DFT results

[DFT-LDA] In3Rh2Ru [#123] (remark: doubtful: the average over energy may be far from the value at the Fermi level itself, and can even change the other way): density of states within about 0.4 eV of the Fermi level = 0.471 states/eV per atom
[DFT (PBEsol)] BiYRbH [#160], same cell size and shape as RbInBiH: calculated band gap = 1.4 eV
[MEAM (force field)] Mn2Ni3 [R-3m]: volume = 12 Å³/atom
[DFT (PBEsol)] B2 cobalt monoaluminide: bulk modulus = 196 GPa [expt.: bulk modulus 162 GPa]
[SevenNet-l3i5 (machine-learned potential)] Rh2MnZr [#123]: volume = 16 Å³/atom
[HSE06 hybrid DFT] Rh3Tl4 [R-3m] (remark: doubtful: it includes the strain energy of another functional's geometry): formation energy = -0.1 eV/atom
[GW (G0W0@PBEsol)] GeSi5 [#156], -1.2% uniaxial strain parallel to [11-20]: calculated band gap = 0.7 eV
[rVV10] C13H9NSe [P212121] (remark: without LO-TO splitting): highest zone-center phonon = 3127 cm-1
[r2SCAN meta-GGA] KGaBr6 [P1]: volume = 38 Å³/atom
[r²SCAN+D3(BJ)] NbZr3Se8 [#187]: density of states within about 0.4 eV of the Fermi level = 0.450 states/eV per atom
[HSE12] CoNb5 [#65]: density of states within about 0.2 eV of the Fermi level = 0.645 states/eV per atom
[BLYP] Al3InN2P2 [#35], same cell size and shape as InAl3N2As2: density of states within about 0.2 eV of the Fermi level = 0.212 states/eV per atom